compound; symmetry; expt.; functional; remark; result
YHfGe; P4/nmm; -; r2SCAN+SOC; doubtful: it includes the strain energy of another functional's geometry; E_f -0.76 eV per atom
C6H2B2Cl2O4; P-1; volume 13.04 Å³/atom (100 K, diffraction); vdW-DF2; -; cell volume per atom 13.3 Å^3/atom
Cd1 Li2 S2 Se2 Si1; Fmm2; -; DFT-HSE06; -; median energy of optical excitations 7.421 eV
Br1 In1 Se1; P6_3mc; -; SCAN; doubtful: it includes the strain energy of another functional's geometry; E_f -0.84 eV per atom